crystal & space group & case & measured & theory & remark & result \\
\hline
Bi2NaO6Ru & P21/c & (001) slab, 12.0 Å thick film & - & HSE06 & not the ground state & largest single-site spin moment (m_max) 1.808 μB \\
SrZn11 & I41/amd & silver-for-zinc substitution (site 3 of 3), 1-in-22 replacement & - & LDA & - & mean density of states in a window of roughly ±0.4 eV centred on EF 0.206 states/eV per atom \\
Ru5W & - & slab model of the (10-10) surface, approximately 8 Å in thickness, {11-20}-oriented in the parent hexagonal frame, iridium in place of the outermost ruthenium & - & PBEsol+DMFT & - & calculated VBM–CBM gap 0.00 eV \\
Ni4O4STe3 & I4mm & - & - & PBEsol & - & formation energy from the elements -0.35 eV/atom \\
GaY3Zn2 & P4/mmm & (110) slab, 7.5 Å thick film & - & HSE06 & doubtful: it includes the strain energy of another functional's geometry & surface energy per unit area 1.13 J m-2 \\
rhombohedral perovskite KNbO3 & - & indium-for-niobium substitution, 1-in-7 replacement & - & r²SCAN-L & doubtful: it includes the strain energy of another functional's geometry & ΔE_sub 7.61 eV \\
TeZn & P42/mnm & (100) slab, 7.4 Å thick film & TeZn (F-43m): surface energy 0.56 J/m² ((110) face, fracture energy, fracture experiments) & bond-order (force field) & - & surface energy per unit area 0.63 J m-2 \\
AgAsFeO4 & I-4 & - & - & PBEsol & - & V/N 13.9 Å³ per atom \\
InS2Se2Ta2 & Imm2 & - & - & TM & - & mean density of states in a window of roughly ±0.2 eV centred on EF 0.377 states/eV per atom \\
Ge2Pt & Pnnm & - & band gap 0 eV (metallic, no gap) & HSEsol & - & calculated VBM–CBM gap 0.00 eV \\
AgBaBiSe3 & P21/m & tin-for-bismuth substitution, 1-in-4 replacement & - & PBEsol+D3(BJ) & doubtful: the moment doesn't fit the electron count, so bands are partly filled on this k-mesh & M_tot per cell 0.553 μB; largest single-site spin moment (m_max) 0.109 μB \\
CuGa2Ti6 & P-62m & (10-10) slab, 12.6 Å thick film & - & r2SCAN & - & mean density of states in a window of roughly ±0.2 eV centred on EF 1.206 states/eV per atom \\
PdSe4Sn & P2/m & two-dimensional (2D) nanosheet, 3-layer-thick film & - & TM & - & calculated lowest direct band-gap energy E_dir 0.602 eV \\
CSi3Sn & R3m & (11-20) slab, 5.5 Å thick film & - & r²SCAN+SOC & doubtful: it includes the strain energy of another functional's geometry & surface energy per unit area 0.91 J m-2 \\
AgPd6Zn2 & Fmmm & (001) slab, 12.0 Å thick film & - & r2SCAN & - & calculated VBM–CBM gap 0.00 eV \\
ScNbGe & I4/mmm & (001) surface, 22.2 Å film & - & HSE06 & doubtful: it includes the strain energy of another functional's geometry & surface energy per unit area 1.00 J m-2 \\
Pt2CuGa & I4/mmm & - & - & PET-MAD-S 1.6 (machine-learned potential) & - & polycrystalline shear modulus in the Voigt-Reuss-Hill approximation 67.93 GPa; Young's modulus (Voigt–Reuss–Hill average) 181.9 GPa; elastic stiffness c11 269.1 GPa; elastic stiffness c12 174.0 GPa; elastic stiffness c13 147.2 GPa; elastic stiffness c33 230.8 GPa \\
Heusler FeCo2Ge & Fm-3m & Zn substituting for Co, 1 in 16 & - & rMS-RPBEl & doubtful: the average over energy may be far from the value at the Fermi level itself, and can even change the other way & mean density of states in a window of roughly ±0.4 eV centred on EF 0.635 states/eV per atom; near-EF spin polarization -50.56 % \\
Al6As5P & Cm & (010) slab, 18.0 Å thick film & - & HSE06 & - & valence band maximum below the vacuum level 5.85 eV \\
La2ZnIn & P4/mmm & neutral In-on-Zn antisite, 32-atom cell, from the pure elements & - & PBEsol & - & E_form -0.37 eV \\
Br2HY & R3m & neutral native hydrogen interstitial, cell size N_atoms = 28 & - & SCAN+rVV10 & - & M_tot per cell 1 μB; largest single-site spin moment (m_max) 0.129 μB \\
Ir & - & slab model of the (0001) surface, slab thickness of about 13 Å & - & PBEsol & - & cell parameter a 2.710 Å; ⟨dNN⟩ 2.672 Å; thickness between the outermost atoms 10.92 Å \\
BiScSe & P4/nmm & (110) slab, 5.4 Å thick film & - & LDA & doubtful & mean density of states in a window of roughly ±0.2 eV centred on EF 0.611 states/eV per atom \\
Ni3Pd & R-3m & (11-20) slab, 7.7 Å thick film & - & HSE06 & - & mean density of states in a window of roughly ±0.2 eV centred on EF 0.194 states/eV per atom; near-EF spin polarization 22.39 %; largest single-site spin moment (m_max) 1.151 μB \\
Al4N3P & Pm & - & - & mBJ & - & electron band mass 0.30 m_e \\
Ag2Pt6Zn & Fmmm & - & - & v2-sregTM & - & mean density of states in a window of roughly ±0.4 eV centred on EF 0.870 states/eV per atom \\
AgI4Li2Na & I-42m & - & - & PBEsol & - & calculated lowest direct band-gap energy E_dir 3.061 eV \\
ordered RbSbS0.5Se1.5 & P1 & bismuth-for-selenium substitution (site 2 of 3), 1-in-12 replacement & - & r²SCAN+D3(BJ) & - & M_tot per cell 1 μB; largest single-site spin moment (m_max) 0.347 μB \\
orthorhombic CuO2Sr & - & (100) slab, 8.9 Å thick film & CuO2Sr (Cmcm): optical gap 1.42 eV (roughly, for light polarised along the Cu–O chains, at 300 K, by optical absorption and photoreflectance, on a single crystal) & HISS & - & calculated VBM–CBM gap 0.00 eV \\
TlSe-type In0.5Ga0.5Te & - & nickel-for-indium substitution, 1-in-8 replacement & - & SCAN+rVV10 & doubtful: it includes the strain energy of another functional's geometry & ΔE_sub 2.52 eV \\
BaNi4O8 & R-3m & manganese-for-nickel substitution (site 1 of 2), 1-in-8 replacement & - & LDA & - & M_tot per cell 6.058 μB; largest single-site spin moment (m_max) 2.431 μB \\
CuGaSeTe & I212121 & - & CuGaSeTe (I-42d): band gap 1.4 eV (film, optical transmittance and reflectance) & evGW@r²SCAN & - & calculated VBM–CBM gap 0.89 eV \\